Simulation summary

GeSi₃O₈ in Pmmm, #47, (001) in-plane biaxial strain of +1.6% by PBEsol -> volume 8.5 Å3/atom
Te₂V₂O₉ in Fdd2, #43, (001) in-plane biaxial strain of -1% by PET-MAD-S 1.6 (machine-learned potential) -> volume 13.1 Å3/atom [experiment: unstrained Te2V2O9 (Fdd2): volume 13.21 Å³/atom (diffraction)]